Computed values

With Stillinger-Weber (force field), we obtain for HgZn4STe4 (I-4, No. 82) a bulk modulus B0 of 68 GPa.
With r²SCAN, we obtain for HgZn4S5 (I-4) (remark: without LO-TO splitting) a highest optical phonon frequency at Γ of 326 cm^-1.
Calculations on Mg2Zn4SeS4Te (P3, No. 143) with r²SCAN yield a crystal density of 3.961 g/cm^3, a mean nearest-neighbour distance of 2.393 Å, a lattice constant a of 6.945 Å, a unit-cell edge length c of 6.472 Å, an average nearest-neighbor distance around S (CN = 4) of 2.389 Å and an average nearest-neighbor distance around Se (CN = 4) of 2.487 Å.
With GGA-PBEsol, we obtain for hafnium silicon selenide (P4/nmm, No. 129) a c44 of 99.20 GPa, a ν (Hill average) of 0.223, a polycrystalline P-wave velocity of 5.144 km/s, a transverse elastic wave velocity in the polycrystal of 3.071 km/s and a Debye temperature from elastic wave velocities of 389.3 K.
Calculations on hexagonal iron germanide (P6/mmm, No. 191) (under biaxial strain of +1.5% in the (10-10) plane) with HISS yield a magnetization M of 1.35 μB per atom. As measured, unstrained FeGe (B20, P213) has a saturation moment per atom of 0.5 μB (bulk, field-saturated helimagnet).
With GGA-PBEsol, we obtain for InAl7N5AsP2 (Pm, No. 6) (remark: without LO-TO splitting) a highest optical phonon frequency at Γ of 713 cm^-1.
Calculations on CuHg2BS4 (I-4, No. 82) with PET-OMAD-S (machine-learned potential) yield an average volume per atom of 18.7 Å^3/atom.
With r²SCAN, we obtain for WNi2 (Immm, No. 71) (under biaxial strain of -2% in the (001) plane) a lattice constant a of 2.580 Å, a cell parameter along the b axis of 3.534 Å, a unit-cell edge length c of 7.776 Å, a crystal density of 14.11 g/cm^3, a mean nearest-neighbour distance of 2.529 Å and a shortest Ni–X distance (X in the first shell) of 2.515 Å.
With GGA-PBEsol, we obtain for Sm6ZnCu2Al3 (Cmmm, No. 65) a crystal density of 6.925 g/cm^3, a mean nearest-neighbour distance of 3.074 Å, a lattice constant a of 5.026 Å, a cell parameter along the b axis of 15.09 Å, a unit-cell edge length c of 7.434 Å and an average nearest-neighbor distance around Zn (CN = 8) of 3.090 Å.
Calculations on MgCdZn2S4 (R3m, No. 160) (uniaxial strain ∥ [11-20]: -1.2%) with r²SCAN yield a lowest q = 0 optical phonon frequency ν_opt (minus sign if imaginary) of 40.95 cm^-1, a relative permittivity εr (electronic contribution, averaged over directions) of 5.004 and a long-wavelength index of refraction (isotropic average) of 2.237.
With r²SCAN+D4, we obtain for delafossite copper aluminum oxide (R-3m, No. 166) an average volume per atom of 9.8 Å^3/atom. As measured, it has a volume of 10.04 Å³/atom (diffraction).
With GGA-PBEsol, we obtain for Sn4Se3Te (R-3m) (+0.75% biaxial strain in the (0001) plane) a strain perpendicular to the (0001) plane of -0.792 %.
With GGA-PBEsol, we obtain for SrCaNBr (R3m, No. 160) a lowest q = 0 optical phonon frequency ν_opt (minus sign if imaginary) of 84.78 cm^-1, a relative permittivity εr (electronic contribution, averaged over directions) of 5.158, a mean phonon thermal conductivity κph at a temperature of 300 K of 3.528 W/m-K, a κL (⊥ c, 300 K) of 4.063 W/m-K, a κL along the c axis at 300 K of 2.458 W/m-K and a lattice thermal conductivity (κxx + κyy + κzz)/3 at 300 K with one isotope per element of 3.558 W/m-K.
With MS-B86bl, we obtain for ZrAuZn (I4mm, No. 107) a D(E) averaged from about 0.2 eV below to about 0.2 eV above EF of 0.782 states/eV per atom and a Fermi velocity averaged over the Fermi surface of 4.334 10⁵ m/s.
With rVV10, we obtain for Cu2TeI2Br4 (P-1) (remark: doubtful) an orientationally averaged effective hole mass (harmonic average) of 0.707 m_e.
Calculations on Hf5Cr (Cmmm) with HSE12s yield a calculated electronic band gap of 0.00 eV.